Computed values

cubic perovskite SrSiO3 / r2SCAN / bulk elastic modulus: 228 GPa [experimental value: bulk modulus = 211 GPa (diamond-anvil cell P-V data)]